Calculated properties

Task: estimate the r2SCAN+U result for CeCrSbO6 (P-31c).
Answer: shear modulus G 69 GPa and modulus of elasticity in tension 183 GPa

Q: What does r2SCAN+U give for Ti2VO4 (P-1)?
A: The formation energy per atom is -2.7 eV atom⁻¹.

Q: What does r²SCAN give for Dy2PtSi3 (Fmmm) (remark: 92% if the elements aren't told apart)?
A: The largest {hkl} Wulff area fraction is 71 %.

Task: estimate the a search for hops corrected in HSE06 (with a learned potential, which alone relaxed some or all structures) result for aluminum vanadate (AlVO4) (P-1) (ion: Li, by: interstitial, directions: 1) (remark: here with no correction for the supercell's size).
Answer: HSE06-calculated migration energy E_m of Li_i along the easiest route 0.763 eV

Task: estimate the HSE result for AgZnGaTe3 (I-42d).
Answer: theoretical E_gap 1.3 eV

Q: What does r2SCAN+rVV10 give for B1 magnesium telluride?
A: The average volume per atom is 26 Å^3/atom.
Experiment gives MgTe (P63mc) a volume of 33.00 Å³/atom (diffraction).

Q: What does HSE06+D3 give for GaB31N32 (Imm2)?
A: The theoretical band-gap energy (incl. SOC) is 5.64 eV, the theoretical density is 2.47 g cm⁻³ and the energy above the lowest-energy combination of other phases is 83 meV per atom.

Task: estimate the the study of adsorption in HSE06 (starting from r2SCAN+rVV10's structures) result for the (001) facet of chalcopyrite zinc tin arsenide (I-42d).
Answer: ΔE_O* (HSE06) 1.06 eV, ΔE_S* (HSE06) -0.19 eV and E_ads(O) − E_ads(S) (HSE06) 1.254 eV

Q: What does r2SCAN+D4 give for the (10-12) facet of Ge2Te3 (P-31m)?
A: The surface energy per unit area is 0.2 J/m^2.

Task: estimate the r2SCAN+rVV10 result for pyrite platinum pernitride.
Answer: formation energy per atom 0.3 eV atom⁻¹

Task: estimate the r2SCAN+rVV10 result for Ca2Mg3Al (R-3m).
Answer: bulk modulus 37 GPa

Q: What does r2SCAN+U give for Cr8HfMo7F48 (R-3)?
A: The average volume per atom is 13 Å^3/atom.

Task: estimate the r2SCAN+rVV10 result for the (0001) facet of LuIrBr (P-3m1).
Answer: surface energy per unit area 0.1 J/m^2

Task: estimate the r²SCAN result for Gd3InO6 (Ia-3).
Answer: largest local moment 6.85 μ_B, μ_0M 0.00 T and energy change from FM to the most stable non-FM ordering -5 meV per magnetic atom

Q: What does r²SCAN give for Th3Cu4P4O2 (I4/mmm)?
A: The theoretical E_gap is 0.0 eV.

Task: estimate the DD-RSH-CAM with spin-orbit coupling result for ZrGe2O6 (P-31m).
Answer: theoretical E_gap 6.7 eV

Q: What does r²SCAN give for La3Ni3Cu (Cmcm)?
A: The shear modulus G is 12 GPa and the modulus of elasticity in tension is 34 GPa.

Task: estimate the r²SCAN result for PbTi3O7 (P21/m).
Answer: formation energy per atom -3.0 eV atom⁻¹

Task: estimate the r²SCAN result for Zr2TcAl3 (P63/mmc).
Answer: mean formation energy of a set of vacancies 2.56 eV

Q: What does r²SCAN give for LuAg4 (I4/m)?
A: The bulk modulus is 98 GPa.

Task: estimate the r²SCAN result for Ta2NbIr (Fm-3m).
Answer: bulk modulus 249 GPa

Q: What does r²SCAN give for the (110) facet of Cs2NaInF6 (Fm-3m)?
A: The surface energy per unit area is 0.4 J/m^2.

Q: What does r²SCAN give for the (110) facet of Hf3Zr2Si4 (P41212)?
A: The vacuum work function is 4.3 eV.

Task: estimate the r²SCAN result for Zr8N5 (P-4m2).
Answer: theoretical density 6.82 g cm⁻³, energy above the lowest-energy combination of other phases 31 meV per atom, cohesive energy 6.86 eV atom⁻¹ and density of states at the Fermi energy 0.44 per eV per atom